Calculated properties

GGA-PBEsol run on Ni2Mo3O8 in P63mc (remark: doubtful) finished: theoretical largest gap near EF = 0.287 eV [lab value: band gap = 1.7 eV (polar hexagonal A2Mo3O8 (kamiokite type), single crystal, optical transmittance)]
r2SCAN+rVV10 run on Rb₂K₂Mg₄Bi₃Sb in I4mm, no. 107 (remark: doubtful: it includes the strain energy of another functional's geometry) finished: ΔE_mix vs. P4mm RbKMg₂Bi₂ and P4mm RbKMg₂Sb₂ = 1.494 meV/atom